Simulation summary

| Formula | Space group | Case | Method | Remark | Result | experimental value |
|---|---|---|---|---|---|---|
| KSn2SbTe4 | C2/m | - | r²SCAN+rVV10 | without LO-TO splitting | highest-frequency Γ mode without LO–TO splitting 146 cm⁻¹ | - |
| Lu5YNiCu3 | Cm | - | DFT (r2SCAN) | - | magnetic moment 0.1 μ_B/atom | - |
| matlockite-type PbBrF | - | - | hybrid DFT (HSE06) | - | theoretical E_g^dir 3.50 eV | - |
| LiScIn2Br6 | Fm-3m | - | r²SCAN+rVV10 | - | average volume per atom 29 Å3/atom | - |
| Pa3Co4Ni2Ga5 | Immm | - | DFT (r2SCAN) | - | ρ 10.89 g cm⁻³; cohesive energy 4.70 eV atom⁻¹; density of states at the Fermi energy 0.725 per eV per atom | - |
| AgBiS2 | R-3m | - | r²SCAN+D4 | - | average volume per atom 22 Å3/atom | AgBiS2 (P-3m1): volume 22.79 Å³/atom (diffraction) |
| CuGaCl4 | P-42c | - | DFT (r2SCAN) | - | ρ 3.05 g cm⁻³; formation energy with respect to competing phases -32 meV/atom; cohesive energy 3.10 eV atom⁻¹ | - |
| NiCr2Se2S2 | C2/m | - | r²SCAN+rVV10, averaged at 300 K | - | average hole effective mass 0.72 m_0 | - |
| CsLuO2 | R-3m | carriers: electrons | PBEsol, with the gap widened to HSE06's | - | high-frequency dielectric constant with the band gap corrected to the HSE06 value 3.8; static dielectric constant with the band gap corrected to the HSE06 value 22.4 | - |
| TcRuAl2 | P4/nmm | - | DFT (r2SCAN) | - | r2SCAN resistivity of a square wire of width 8 nm at room temperature 36.1 μΩ cm | - |
| LuNiAs | F-43m | - | r²SCAN+rVV10 | without LO-TO splitting | highest-frequency Γ mode without LO–TO splitting 202 cm⁻¹ | - |
| Zn2GeSiAs4 | I-4 | - | r²SCAN+rVV10 | - | formation energy per atom -0.2 eV atom⁻¹ | - |